Simulation summary

Calculations on SrMgAgSn$_2$ (space group I-4m2, no. 119) (uniaxial strain ∥ [001]: +3%) with DFT-PBEsol yield a lowest zone-center optical phonon frequency (negative if imaginary) of 45.61 1/cm.
Calculations on ordered Ga$_{0.5}$Al$_{0.25}$In$_{0.25}$As$_{0.75}$Sb$_{0.25}$ (space group Cm, no. 8) with PET-OMat-S (machine-learned potential) yield a lowest zone-center optical phonon frequency (negative if imaginary) of 60.61 1/cm.
Experiment gives GeBi2Te4 (R-3m) a highest zone-centre phonon of 152 cm⁻¹ (single crystal, 300 K, Raman scattering). Calculations on GeBi$_2$Te$_4$ (space group R-3m, no. 166) with rVV10 (remark: without LO-TO splitting) yield a highest phonon wavenumber at q = 0 (without LO–TO splitting) of 140 1/cm.
Calculations on PdPtAuCu$_2$ (space group Cm, no. 8) (at 2.5 GPa) with DFT (r2SCAN) yield a lowest zone-center optical phonon frequency (negative if imaginary) of 97.29 1/cm.